DFT results

Formula & Symmetry & Case & experiment & Method & Remark & Calculated band gap [eV] \\
\hline
CdZn$_2$O$_3$ & Cc & - & - & r2SCANh & - & 1.39 \\
Er$_3$ScS$_6$ & P2$_1$/m & - & - & hybrid DFT (HSE06) & 4f levels left out & 1.82 \\
C$_{11}$H$_{15}$BF$_2$ & P$\bar{1}$ & - & - & HSE06+D3 & - & 4.37 \\
Ba$_3$Br$_4$Cl$_2$ & P1 & - & - & hybrid DFT (HSE06) & - & 5.49 \\
NaLi$_2$Bi & Fm$\bar{3}$m & - & - & DFT (r2SCAN) & - & 0.87 \\
Ta$_2$SeS$_2$ & P2$_1$/m & - & - & DFT (r2SCAN) & - & 0.00 \\
TlSe-type thallium indium sulfide & - & - & TlInS2 (layered, C2/c): band gap = 2.28 eV (fundamental absorption edge) & r2SCAN+rVV10 & - & 1.14 \\
chalcopyrite BeGeAs$_2$ & - & - & - & hybrid DFT (HSE06) & - & 1.30 \\
NH3 & P213 & - & - & hybrid DFT (HSE06) & - & 6.25 \\
CdAlSbS & R3m & - & - & hybrid DFT (HSE06) & - & 1.05 \\
halite (table salt) & - & - & band gap = 8.6 eV (NaCl structure) & r2SCAN+rVV10 & - & 5.98 \\
yttrium thiophosphate (YPS$_4$) & I4$_1$/acd & - & - & hybrid DFT (HSE06) & - & 3.19 \\
CaY$_2$O$_4$ & Pnma & - & - & hybrid DFT (HSE06) & - & 5.32 \\
trimagnesium dinitride (Mg$_3$N$_2$) & P$\bar{3}$m1 & - & Mg3N2 (Ia-3): band gap = 2.8 eV & hybrid DFT (HSE06) & - & 2.81 \\
KYO$_2$ & R$\bar{3}$m & - & - & hybrid DFT (HSE06) & - & 5.62 \\
AgIn3P2Se2 & P-4m2 & - & - & hybrid DFT (HSE06) & - & 0.94 \\
thallium antimony ditelluride (TlSbTe$_2$) & R$\bar{3}$m & - & - & hybrid DFT (HSE06) & - & 0.42 \\
CAsON$_2$S$_2$F$_5$ & P2$_1$/c & - & - & TASK & - & 3.32 \\
BaSrDyBiO$_6$ & F$\bar{4}$3m & - & - & hybrid DFT (HSE06) & 4f levels left out & 3.85 \\
Ag$_2$CdSiTe$_3$Se & P1 & - & - & hybrid DFT (HSE06) & - & 1.49 \\
OsAsP & P2/m & - & - & DFT (r2SCAN) & - & 0.77 \\
Sb(AsF$_6$)(OH)Cl$_3$ & Pnma & - & - & hybrid DFT (HSE06) & - & 4.48 \\
Cd$_3$Se$_2$S & Cmc2$_1$ & - & - & hybrid DFT (HSE06) & - & 1.78 \\
Ni$_4$TiGeO$_8$ & R3m & - & - & hybrid DFT (HSE06) & - & 2.98 \\
Mn$_2$GaC MAX phase & - & - & - & DFT (r2SCAN) & - & 0.00 \\
K$_2$Ca$_3$Br$_8$ & C2/m & start: HSE06 & - & GW (G0W0 from HSE06) & - & 7.73 \\
Mg$_2$AlSbN$_4$ & Pmn2$_1$ & - & - & hybrid DFT (HSE06) & - & 3.09 \\
Mg2MnF6 & P42/mnm & - & - & r2SCAN+U & - & 4.29 \\
FeAl2O4 & I41/amd & - & - & r2SCAN+U & - & 2.80 \\
B2 ScAl & - & - & - & DFT (PBEsol) & - & 0.00 \\
Tl2HgSnTe4 & I-42m & - & - & hybrid DFT (HSE06) & - & 0.46 \\
KWSbO$_6$ & Ima2 & - & - & DFT (r2SCAN) & - & 3.43 \\